Simulation summary

According to r²SCAN+D4, Au2 Hg1 (space group Cmcm) has a shear modulus G of 15 GPa and a modulus of elasticity of 42 GPa. According to LDA against the same mixture relaxed again, Hf3 Te2 Y2 (space group I4/mmm) (compare: mixture) has a formation energy with respect to competing phases (LDA) of 49 meV per atom. According to r2SCAN, MgWSiN4 (space group I-4) has an E_form of -0.86 eV/atom. At the HSE06 level, Ba4 Cr1 S8 Ti1 (space group Pmc21) shows a theoretical smallest direct gap of 1.91 eV and a theoretical energy gap including spin-orbit interaction of 1.90 eV. At the r²SCAN+rVV10 level, Mg2 Sb2 Si1 Te1 (space group I-4m2) shows a theoretical smallest direct gap of 0.27 eV. According to r²SCAN+D4, LiUO2(AsO4)·4H2O (space group P4/n) has a magnetic moment of 0.00 Bohr magnetons per atom. According to r2SCAN, B1 Co8 P3 Pt16 (space group Pmm2) has a largest local moment of 2.34 μ_B, a magnetization of 0.55 T, an abs((N_↑ − N_↓)/(N_↑ + N_↓)) at EF of 31 % and an energy gain of the FM state over the most stable alternative spin configuration of 8 meV per magnetic atom. According to HSE06+D3, Ca1 Cd1 H1 In1 O1 S3 (space group R3m) has a theoretical smallest direct gap of 2.40 eV, a theoretical energy gap including spin-orbit interaction of 2.01 eV, a ρ of 4.52 g/cm^3 and an energy relative to competing phases of 11 meV per atom. According to r2SCAN, C2 Ta1 U1 (space group P63/mmc) has an E_form of -0.62 eV/atom. At the HSE06 level, CuBe2AlTe3Se (space group P1) (carriers: holes) shows a HSE06 hole effective mass along the lightest direction of 0.24 m₀, a HSE06 hole effective mass along the heaviest direction of 1.04 m₀, an assured valence-band density of states effective mass at the HSE06 level of 0.45 m₀, a HSE06 hole complexity factor of 1.1, an assured valence-band Fermi surface complexity factor Nv*K* from HSE06 of 1.1 and a minimum vertical separation between the two highest valence bands near the VBM (HSE06) of 0.07 eV. At the r2SCAN level, Al4 Co3 Ru1 (space group Im-3m) shows a ρ of 6.77 g/cm^3, an energy relative to competing phases of -2 meV per atom, an atomisation energy per atom of 4.95 eV/atom and an electronic density of states at the Fermi level N(EF) of 0.22 per eV per atom. According to r²SCAN+U, B4 Fe5 O12 (space group P-1) has a V/N of 9.9 Å³ per atom. According to r²SCAN+rVV10, Ge6 Ir4 Se3 Te3 (space group R-3) has a theoretical bandgap of 0.91 eV. According to r2SCAN, the (100) facet of Os1 Pd1 Re3 Ti5 (space group Pm) has a surface energy γ of 2.75 J m⁻². At the r2SCAN level, Cu2 Mg1 Se3 Si1 Te1 (space group Cm) shows a V/N of 23.2 Å³ per atom. According to r²SCAN+rVV10, the (110) surface of chalcopyrite ZnSnP2 (space group I-42d) has a valence band maximum below the vacuum level of 5.38 eV. As measured, ZnSnP2 (I-42d) has an ionisation energy of 5.2 eV. At the r2SCAN level, TlBiMoO5 (space group P-1) shows a flatness of the Wulff polyhedron of 1.43, a dominant facet family's share of the equilibrium crystal shape (ECS) area of 34 %, a weighted surface energy of the Wulff shape of 0.21 J m⁻² and a formation energy at a particle size of 5 nm of -1.646 eV/atom. According to PBEsol, the (130) surface of beta-WB (space group Cmcm) has an electron work function of 4.93 eV. At the r2SCAN level, LaHf2NbN4 (space group R-3m) shows a weighted surface energy of the Wulff shape of 1.31 J m⁻², a flatness of the Wulff polyhedron of 1.02, an elongation of the equilibrium morphology of 1, a degree of sphericity of the equilibrium crystal habit of 0.84 and a formation energy at a particle size of 5 nm of -1.504 eV/atom. At the r2SCAN level, the (100) surface of Rh5Bi8 (space group P-1) (remark: on (100), next to Rh) shows a CH4 dissociation barrier starting from the gas-phase molecule at the r2SCAN level of 0.33 eV, an energy barrier for CH4 dissociation from the molecularly adsorbed state (r²SCAN) of 0.67 eV, a r²SCAN transition state energy for dissociative chemisorption of CH4 of 0.33 eV and a r2SCAN dissociative adsorption energy of CH4 (adjacent fragments) of 0.15 eV. According to r2SCAN, C2 N2 Na1 W3 (space group P63/mmc) has a magnetic moment of 0.00 Bohr magnetons per atom. According to r2SCAN, Ag1 Cu3 Sc4 (space group Im-3m) has a ρ of 5.59 g/cm^3, an energy relative to competing phases of 22 meV per atom, an atomisation energy per atom of 4.08 eV/atom and an electronic density of states at the Fermi level N(EF) of 0.65 per eV per atom. At the r2SCAN level, the (010) facet of H1 Mo5 Ta1 Te8 (space group P-1) shows a surface energy γ of 0.29 J m⁻². At the r2SCAN level, the (001) facet of Al1 B2 W2 (space group Pmmn) shows an electron work function of 3.54 eV. At the rev-vdW-DF2 level, hexagonal gallium monosulfide shows a sliding barrier ΔE_slide of 1.25 meV/Å² and a sliding energy barrier (higher value if there are two interlayer gaps) of 1.25 meV/Å². According to r2SCAN, Al1 Be2 Cu1 Mg4 Te20 Zn12 (space group P1) has a magnetic moment of 0.00 Bohr magnetons per atom. At the r2SCAN level, Co1 La1 Si1 (space group P4/nmm) shows an incompressibility of 50 GPa. According to r2SCAN, Ca2 Hf7 O16 (space group P-31m) has an incompressibility of 191 GPa. At the r²SCAN+rVV10 level, Cs2 Se4 Sn1 Zn1 (space group C2/c) shows a weighted surface energy of the Wulff shape of 0.30 J m⁻², a dominant facet family's share of the equilibrium crystal shape (ECS) area of 25 %, a flatness of the Wulff polyhedron of 1.36, an elongation of the equilibrium morphology of 1.04, a degree of sphericity of the equilibrium crystal habit of 0.91 and a formation energy at a particle size of 5 nm of -0.970 eV/atom. According to r²SCAN+rVV10, the (0001) surface of Bi7Se11 (space group P3m1) has a surface energy γ of 0.15 J m⁻². According to HSE06, Al1 Li1 Mg2 N4 Sr2 (space group P21/c) has a theoretical smallest direct gap of 3.03 eV and a theoretical energy gap including spin-orbit interaction of 3.03 eV. At the r²SCAN+rVV10 level, As1 Br2 Ca2 Rb1 (space group P-3m1) shows a ρ of 3.58 g/cm^3, an energy relative to competing phases of 25 meV per atom and an atomisation energy per atom of 3.73 eV/atom.